First-principles data

HSE06@PBE predicts that the (100) surface of theta-Al2O3 [C2/m] (17.2 Å film) has an E_vac − E_CBM of 2.0 eV. Experiment gives Al2O3 (amorphous) an electron affinity of 3 eV.

MACE-MPA-0 (machine-learned potential) predicts that ordered Li3Sb0.5As0.5 [Amm2] has a bulk modulus B0 of 34 GPa.

GGA-PBE predicts that fcc Ca [Fm-3m] has a volume per atom of 42 Å3/atom. As measured, Ca (Fm-3m) has a volume of 43.63 Å³/atom (299 K, diffraction).

PET-MAD-S 1.6 (machine-learned potential) predicts that ordered Sc0.5In0.5N [P4/mmm] has an E_form of -1.0 eV atom⁻¹.

r²SCAN gives the (110) face of rock-salt BaS (13.7-Å-thick slab) an E_vac − E_CBM of 1.8 eV. As measured, BaS (cubic, Fm-3m) has an electron affinity of 0.84 eV (800 K).

vdW-DF-cx predicts that the (10-10) face of α-GaN (11.0-Å-thick slab) has a calculated direct band gap of 1.691 eV. In experiments on bulk GaN (hexagonal, P63mc), the band gap is 3.4 eV.

GGA-PBE predicts that the (010) face of AlGa2P2As [Cm] (5.9-Å-thick slab) has an ionization potential of 5.4 eV.

r²SCAN gives the (100) face of SbSe3 [P4/mmm] (11.6-Å-thick slab) an electron work function of 4.9 eV.

GGA-PBE predicts that a Sn-on-Hf substitution (Sn_Hf) (next to 6 C) in ZrHf2C2N [P3m1] (doped with 12.5% tin and biaxially strained by +2.4% in the (0001) plane) has an electronic density of states near the Fermi level (within about 0.4 eV) of 0.195 states/eV per atom.

r²SCAN predicts that the (100) face of Sn6CuAu5 [C2/m] (13.2-Å-thick slab) has an electronic density of states near the Fermi level (within about 0.2 eV) of 0.399 states/eV per atom.

TPSS predicts that a neutral Se interstitial (Se_i) in BaSe3 [P-42_1m] (supercell size: 32 atoms, chemical potential limit: Se-rich) (remark: doubtful: it includes the strain energy of another functional's geometry) has a defect formation energy of 1.5 eV.

PET-OMat-S (machine-learned potential) predicts that Ca2PdCd [Amm2] has a volume per atom of 27 Å3/atom.

vdW-DF-C09 gives the (001) surface of Mg2ZnO3 [C2/m] (11.3 Å film) an ionization potential of 5.6 eV.

GGA-PBEsol gives the (11-20) surface of wurtzite CdS [P63mc] (10.3 Å film) an ionization potential of 6.1 eV. As measured, CdS (P63mc) has an ionisation energy of 7.21 eV.

PW91 predicts that a B-on-Si substitution (B_Si) in zinc-blende SiC (sublattice concentration 1/16) (remark: doubtful: it includes the strain energy of another functional's geometry) has an energy of substitution of 2.2 eV.

r²SCAN gives ordered Si2.5Ge0.5C2 [I-4] (remark: doubtful: it includes the strain energy of another functional's geometry) an E_form of 0.0 eV atom⁻¹.